Computed values

Compound & Space group & System & Functional & Remark & Result & experimental value \\
\hline
rhombohedral YAgTe$_{2}$ & R$\bar{3}$m & - & DFT-HSE06 & - & calculated band gap 1.5 eV & - \\
trigonal ErAgTe$_{2}$ & P3m1 & - & DFT-HSE06 & 4f moments left out & magnetic moment per atom 0.0 Bohr magnetons per atom & - \\
hexagonal V$_{2}$OsC & P6$_{3}$/mmc & - & DFT-r2SCAN & - & B$_{0}$ 305 GPa & - \\
monoclinic ScCo$_{3}$Zn$_{9}$ & C2/m & (001) surface & DFT-r2SCAN & - & γ$_{surf}$ 1.4 J/m^2 & - \\
rhombohedral NaZr$_{2}$(AsO$_{4}$)$_{3}$ & R$\bar{3}$c & - & DFT-r2SCAN & - & average volume per atom 16 Å³ per atom & volume 15.52 Å³/atom (diffraction) \\
trigonal Ti(CO$_{3}$)$_{2}$ & P$\bar{3}$ & - & DFT-HSE06 & - & calculated band gap 4.0 eV & - \\
SmCu2Si2 & I4/mmm & - & DFT-r2SCAN & - & ρ 6.92 g/cm^3; energy relative to the most stable decomposition products -89 meV atom⁻¹; electronic DOS g(E$_{F}$) 0.24 per eV per atom & - \\
hexagonal Zr$_{2}$Co$_{3}$Ga & P6$_{3}$/mmc & - & DFT-r2SCAN & - & maximum local magnetic moment 1.57 Bohr magnetons; saturation magnetisation μ_0M_s 0.00 T; abs(P(E$_{F}$)) 0.00 %; energy gain of the FM state over the most stable alternative spin configuration -17 meV per magnetic atom & - \\
cubic BaZrO3 & Pm-3m & - & r2SCAN0 & - & calculated minimum vertical gap between the valence and conduction bands 6.14 eV; ρ 6.27 g/cm^3; energy relative to the most stable decomposition products -54 meV atom⁻¹ & smallest direct gap 4.86 eV (cubic perovskite, UV-visible transmittance), density 6.26 g/cm³ (pycnometry) \\
monoclinic PrTa$_{3}$O$_{9}$ & P2$_{1}$/m & - & DFT-r2SCAN & 4f levels left out & calculated band gap 3.0 eV & - \\
monoclinic BiScO$_{4}$ & P2/c & - & DFT-r2SCAN & - & elongation of the Wulff shape 1.01; flatness of the minimum-surface-energy crystal shape 1.14; largest {hkl} Wulff area fraction 26 %; surface energy weighted by Wulff facet area fractions 1.086 J/m^2; formation energy of a 5 nm nanoparticle -2.027 eV atom⁻¹; sphericity of the equilibrium crystal shape 0.93 & - \\
MnPt7Sb2 & I4/mmm & - & DFT-r2SCAN & the magnetic order is undecided & magnetic moment per atom 0.4 Bohr magnetons per atom & - \\